{"formula": "Hf2TiSe6", "sg": "C2/m", "xc": "PBE+D3(BJ)", "remark": "doubtful", "density of states within about 0.2 eV of the Fermi level [states/eV per atom]": 0.155}
{"formula": "tetragonal Ba₂TiNbO₆", "sg": "No. 123", "xc": "SevenNet-0 (machine-learned potential)", "elastic constant C44 [GPa]": 82.88, "highest zone-centre vibration of the computed cell [cm⁻¹]": 513.4}
{"formula": "orthorhombic germanium monoselenide", "case": "2D sheet, layer count 3", "experiment": "GeSe (Pnma): electron affinity = 4.27 eV (ionisation energy less the band gap)", "xc": "GGA-PBE", "electron affinity [eV]": 3.61}
{"formula": "triclinic ordered Al₀.₂₅In₀.₇₅Se", "sg": "No. 1", "xc": "PBE0@PBE", "calculated band gap [eV]": 2.59}
{"formula": "tetragonal Fe₂Co₃", "sg": "No. 139", "case": "(001) face, film thickness 21.3 Å", "xc": "GGA-PBE", "work function [eV]": 4.08}
{"formula": "monoclinic ordered Sn₀.₅Ge₀.₅O₂", "sg": "No. 3", "xc": "r2SCAN meta-GGA", "volume [Å³ per atom]": 14.6}
{"formula": "rutile-type PdF2", "sg": "P42/mnm", "case": "(001) surface, 3.5 Å film", "xc": "GGA-PBE", "surface energy [J/m²]": 0.54}
{"formula": "monoclinic Ga₁₂SbTe₈Se₃", "sg": "No. 8", "case": "two solute atoms near each other", "xc": "r²SCAN+D3(BJ)", "shortest distance between the two Sb atoms [Å]": 3.167}
{"formula": "tetragonal carborundum (SiC)", "sg": "No. 139", "case": "neutral silicon-on-carbon antisite (Si_{C}), biaxially strained by +2% in the (001) plane, supercell of 32 atoms, silicon-rich", "xc": "MS2", "remark": "doubtful: it includes the strain energy of another functional's geometry", "defect formation energy [eV]": 5.62}
{"formula": "gamma-SnF2", "sg": "P41212", "case": "(001) surface, 10.2 Å film", "xc": "HSE06 hybrid DFT", "electron affinity [eV]": 2.22}
{"formula": "rhombohedral LiYS₂", "sg": "No. 166", "case": "(11-20) face, film thickness 5.8 Å", "xc": "HSE06@PBE", "calculated smallest direct gap [eV]": 2.438}
{"formula": "rhombohedral antimony(III) iodide", "case": "2D sheet, layer count 2", "xc": "PBEsol+D3", "electron affinity [eV]": 4.01}